PBE predicts that SiSn (P63mc) has a volume per atom of 28 Å3/atom.
LDA gives rutile WO2 (P42/mnm) a volume per atom of 11 Å3/atom. As measured, WO2 (P21/c) has a volume of 11.09 Å³/atom (diffraction).
PBE gives AgSb2Au (Cmmm) (at 4.5 GPa) a volume per atom of 22 Å3/atom.
LDA predicts that cubic PbZrO3 (Pm-3m) has a volume per atom of 14 Å3/atom. Experimentally, PbZrO3 (Pbam) has a volume of 14.25 Å³/atom (300 K, diffraction).